DFT results

- Na3YP2O8 (space group C2/m): r2SCAN mean electron mass 0.51 electron masses
- Ca3YLu2Ni6 (space group Cmmm), lattice fixed to that of Ca3YLu2Rh6: HSE12 density of states within about 0.4 eV of the Fermi level 0.425 states/eV per atom
- BeZn3Te4 (space group P-43m), +3% biaxial strain in the (001) plane, other dimensions held: CAM-B3LYP computed smallest direct gap 4.666 eV
- In4BP4Sb (space group R3m), at a pressure of 3 GPa: HSE06 computed band gap 0.00 eV
- Ta5Cr (space group P4/mmm): r2SCAN+rVV10 volume 16.8 Å³ per atom
- LaBiGa2O6 (space group R3): LDA mean electron mass 0.44 electron masses
- SrAs2Sc2O7 (space group R32): r2SCAN+D3(BJ) (remark: without LO-TO splitting) top optical phonon 856 cm⁻¹
- Mn2Fe2HfZrSi4 (space group C222), shear strain of +5.4% between the [010] and [001] directions: SOGGA computed band gap 0.00 eV
- ZrNi2Si2 (space group I4/mmm), at a pressure of 5 GPa: PBEsol bulk modulus 207 GPa
- cubic antiperovskite Na3TeH: PBEsol volume 20.8 Å³ per atom
- BGe2P (space group I-42d): WC computed band gap 0.34 eV
- CaLaNiCu (space group Amm2), -1.5% uniaxial strain along [001]: HSEsol volume 22.7 Å³ per atom
- AgAuS (space group P21/m), -1% isotropic strain within the (100) plane: SevenNet-l3i5+D3(BJ) (machine-learned potential) (remark: without LO-TO splitting) top optical phonon 320 cm⁻¹
- Hf4RhIn (space group P4/mmm): vdW-DF2 density of states within about 0.2 eV of the Fermi level 0.729 states/eV per atom
- VTaAl6 (space group P4/mmm): PBEsol lowest optical phonon at the zone centre (negative if imaginary) 138.2 cm⁻¹
- MgInAlO4 (space group R3m): mBJ computed band gap 4.63 eV
- BiIn2SbTe6 (space group Cm), shear strain of +6.75% between the [100] and [010] directions: rVV10 (remark: without LO-TO splitting) top optical phonon 148 cm⁻¹
- TaCrSiC3 (space group P3m1), lattice fixed to that of TaMoSiC3: HSE06 computed band gap 0.00 eV
- Ir4Bi4TeSe3 (space group R3): optB88-vdW energy of formation -0.09 eV per atom
- RbNa2YCl6 (space group R3): PBEsol mean electron mass 4.33 electron masses
- Ti2CuGe (space group P4/mmm), -1% isotropic strain within the (001) plane: PET-OMat-S (machine-learned potential) (remark: without LO-TO splitting) top optical phonon 320 cm⁻¹
- ScAgTe2 (space group P-3m1): PBEsol (remark: doubtful: the gap is so narrow that the bands may be crossed or inverted) computed smallest direct gap 0.723 eV
- Al4N2PAs (space group I-42m): HSE06 density of states within about 0.4 eV of the Fermi level 0.110 states/eV per atom
- Ga7P2As2Sb3 (space group R3m): r2SCAN0 computed smallest direct gap 1.039 eV
- theta-Al2O3, +1% isotropic strain within the (001) plane: PBEsol static permittivity 9.0 [experiment: unstrained Al2O3 (R-3c): static permittivity = 9.4 (alumina substrate ceramic)]
- TaAuCuZn (space group F-43m): HSE06 computed band gap 0.00 eV
- Ba2BeN2 (space group I4/mmm): r2SCAN volume 20.4 Å³ per atom
- GaAl3N4 (space group P-4m2), -2.4% isotropic strain within the (001) plane: r2SCAN computed band gap 3.66 eV [experiment: Al0.75Ga0.25N (alloy, wurtzite, P63mc): band gap = 5.25 eV (film, 300 K, deep-UV photoluminescence)]
- In2Al3As4Sb (space group Cm): PBEsol hole mass (harmonic mean over directions) 0.128 m_e, shear modulus (Hill average) 31.60 GPa, Young's modulus (Hill average) 80.88 GPa, Poisson's ratio (Hill average) 0.280, Vickers hardness (empirical estimate) 4.772 GPa
- BaSrCl4 (space group P4/nmm), 2 + 2 superlattice: LDA volume 28.4 Å³ per atom
- Cs2SeSO5 (space group P1): r2SCAN shear modulus (Hill average) 4.95 GPa, Young's modulus (Hill average) 13.35 GPa, highest zone-centre vibration of the computed cell 1108 cm⁻¹, Poisson's ratio (Hill average) 0.348, longitudinal speed of sound in a polycrystal 2.471 km/s, transverse speed of sound in a polycrystal 1.192 km/s
- CaLaAuIn (space group F-43m): MACE-MPA-0 (machine-learned potential) (remark: without LO-TO splitting) top optical phonon 150 cm⁻¹